Simulation summary

## tetragonal Au3FeTi4 (space group P4/mmm, tetragonal), (110) biaxial strain, ε = +1.5%
SevenNet-0 (machine-learned potential) results
ΔE vs. the undeformed cell: 2.682 meV per atom
half-trace of the in-plane stress tensor (compression negative): 1.719 GPa

## trigonal As2Li3Lu (space group P-3m1, trigonal)
r2SCAN+SOC results
ΔHf: -1.12 eV per atom

## triclinic C9H5F3MoO3 (space group P1, triclinic), 8 GPa
r2SCAN+D3(BJ) results
longest H bond length in the first coordination shell: 1.072 Å
volumetric strain: -22.36 %

## monoclinic arsenic trisulfide (space group P21/m, monoclinic), in the Sb2S3 lattice
SOGGA11 results
computed lowest direct bandgap: 0.664 eV
experiment: unstrained As2S3 (phase not stated): smallest direct gap = 2.8 eV (single crystal, absorption)

## antifluorite potassium hexachlorostannate
PBEsol results
atomic volume: 27.1 Å^3/atom
experiment: volume = 27.45 Å³/atom (diffraction)

## hexagonal BCo4La (space group P6/mmm, hexagonal), spin-unpolarized
r²SCAN results
remark: doubtful: it includes the strain energy of another functional's geometry
energy relative to the ferromagnetically initialized state: 190.6 meV per Co atom

## tetragonal HgLiNaTe2 (space group I-4m2, tetragonal)
AM05 results
ΔHf: -0.65 eV per atom

## trigonal Hg3S4Te2Zn3 (space group P3m1, trigonal)
MACE-MPA-0 (machine-learned potential) results
ΔHf: -0.34 eV per atom

## C6H2F4O2 (space group P21/c), at 0.5 GPa
HSE06+D3 results
computed energy band gap: 4.32 eV

## La3Ga4 (space group Immm)
PBEsol results
atomic volume: 25.2 Å^3/atom

## rhombohedral InLa2Te (space group R-3m, rhombohedral)
r²SCAN results
mass per unit volume: 6.157 g/cm3
avg. NN distance rNN: 3.277 Å
length of lattice vector a: 4.447 Å
c-axis length: 24.58 Å
average In-site bond length (6 nearest neighbors): 3.300 Å

## rhombohedral Co2Ga4IrPd (space group R-3m, rhombohedral)
MACE-MPA-0 (machine-learned potential) results
lowest Γ-point phonon frequency excluding acoustic modes (imaginary reported as negative): 59.02 cm^-1

## trigonal Al2B2NP3 (space group P3m1, trigonal), uniaxial strain ε = +1% along [11-20]
PBEsol results
atomic volume: 13.4 Å^3/atom

## orthorhombic CaCu2O3 (space group Pmmn, orthorhombic), uniaxial strain ε = +1.5% along [100]
HISS results
computed energy band gap: 0.00 eV

## monoclinic C13H10N4Se5 (space group C2, monoclinic)
r2SCAN+D3(BJ) results
remark: doubtful
electron effective mass m*: 2.76 m_0

## rhombohedral Fe8Hf3Zr (space group R3m, rhombohedral)
HSE12 results
net magnetic moment μ: 1.33 Bohr magnetons per atom

## tetragonal Al2AuGeSr (space group I4mm, tetragonal), 1.5 GPa
LDA results
density of states within about 0.2 eV of the Fermi energy: 0.254 states/eV per atom

## trigonal CGe4Si7 (space group P3m1, trigonal), (0001) biaxial strain, ε = +1.5%
PBEsol results
atomic volume: 19.8 Å^3/atom

## tetragonal Cs2F4I2Sn (space group I4/mmm, tetragonal)
PBEsol results
electron effective mass m*: 0.47 m_0

## cubic CoCuRhW (space group F-43m, cubic)
MACE-MPA-0 (machine-learned potential) results
atomic volume: 13.3 Å^3/atom

## monoclinic Cu2ScTe4Y (space group P2/m, monoclinic)
r²SCAN results
median optical transition energy: 3.350 eV

## tetragonal Ir2MgTa (space group P4/mmm, tetragonal)
HSE06 results
remark: without LO-TO splitting
highest-frequency Γ mode without LO–TO splitting: 351 cm^-1

## rhombohedral FeLiO6Sn2 (space group R3, rhombohedral), parallel spins
r²SCAN results
maximum local spin moment: 4.097 μB

## orthorhombic Fe13Ni (space group Amm2, orthorhombic), (100) biaxial strain, ε = +0.75%
PBEsol results
remark: doubtful
atomic volume: 10.1 Å^3/atom